Experiment gives unstrained ZnTe (F-43m) a band gap of 2.39 eV (2 K). ZnTe (space group F-43m) (+3% shear strain between [001] and [110]) was studied in optB88-vdW, where its computed smallest direct gap equals 0.857 eV.

In the lab, unstrained InN (P63mc) shows a band gap of 0.7 eV (approximate). rock-salt InN (space group Fm-3m) (+6.75% shear strain between [110] and [001]) was studied in r2SCAN meta-GGA, where its computed smallest direct gap equals 0.887 eV.

Within DD-PBE0, orthorhombic BeSiN2 (space group Pna21) (at 5 GPa) is found to have a computed smallest direct gap of 7.302 eV.

Within SOGGA, Cd2SiO4 (space group P-3m1) (on the lattice of Zn2SiO4) is found to have a computed smallest direct gap of 2.252 eV.

Measurements on Te (hexagonal, P3121) at ambient pressure find a band gap of 0.34 eV. Te (space group P3$_1$21) (under 1.5 GPa) was studied in TASK, where its computed smallest direct gap equals 0.483 eV.

Within DD-RSH-CAM, N$_2$H$_8$AtCl (space group F$\bar{4}$3m) (under 3 GPa) is found to have a computed smallest direct gap of 6.367 eV.

Experiment gives ZnO (P63mc) a band gap of 3.4 eV (0 K). wurtzite ZnO was studied in HSE06 hybrid DFT, where its computed smallest direct gap equals 2.514 eV.

CdGaAlSSe3 (space group P1) was studied in HSE06 hybrid DFT, where its computed smallest direct gap equals 2.949 eV.

Ba2Mg2As2O (space group I4/mmm) was studied in DFT (PBEsol), where its computed smallest direct gap equals 0.334 eV.

Within M06-2X, the gallium aluminum antimonide GaAl$_6$Sb$_7$ (space group R3m) is found to have a computed smallest direct gap of 3.543 eV.

In experiments on GaAlO3 (alloy, R-3c), the band gap is 6.45 eV (film, XPS energy-loss onset). Within HSE06 hybrid DFT, the gallium aluminum oxide GaAlO$_3$ (space group P2$_1$/m) (fixed ScAlO$_3$ cell) is found to have a computed smallest direct gap of 4.461 eV.

ordered Ga$_{0.2}$Al$_{0.8}$N (space group Immm) was studied in SCAN+rVV10, where its computed smallest direct gap equals 4.122 eV.

the magnesium vanadium oxide MgV$_2$O$_6$ (space group C2/m) ((001) in-plane biaxial strain of -1.6%) was studied in DD-r2SCANH (remark: doubtful: this method may have relaxed the cell to another structure than the given one), where its computed smallest direct gap equals 5.451 eV.

KNaCdTe2 (space group I-4m2) was studied in r2SCAN meta-GGA, where its computed smallest direct gap equals 1.488 eV.

ZnTl2SiSe4 (space group I-42m) was studied in DD-RSH-CAM+SOC, where its computed smallest direct gap equals 1.101 eV.

the magnesium arsenide MgAs$_2$ (space group I4$_1$22) (fixed CdAs$_2$ cell) was studied in TASK, where its computed smallest direct gap equals 1.717 eV.

Within DFT-LDA, BeNaAgSiSe$_4$ (space group I$\bar{4}$) is found to have a computed smallest direct gap of 1.436 eV.

Within B3PW91, CuMg2AlS4 (space group I-4) is found to have a computed smallest direct gap of 3.786 eV.

Sc2ZnSnO6 (space group R3) (-1% uniaxial strain along [0001]) was studied in GW (G0W0 from r2SCAN), where its computed smallest direct gap equals 5.142 eV.

Within r2SCAN meta-GGA, PbGe$_2$Te$_3$ (space group Cm) ((001) in-plane biaxial strain of +2%) is found to have a computed smallest direct gap of 1.023 eV.

spinel ZnGa2O4 (space group Fd-3m) (at 6 GPa) was studied in DFT (PBEsol), where its computed smallest direct gap equals 2.877 eV.

Within HSE06 hybrid DFT, KRbCdZn2Se4 (space group Cm) is found to have a computed smallest direct gap of 2.252 eV.

marcasite-type RuTe$_2$ (space group Pnnm) was studied in v2-sregTM, where its computed smallest direct gap equals 1.274 eV.

Li$_2$GaBTe$_4$ (space group I$\bar{4}$) was studied in SCAN+rVV10, where its computed smallest direct gap equals 2.126 eV.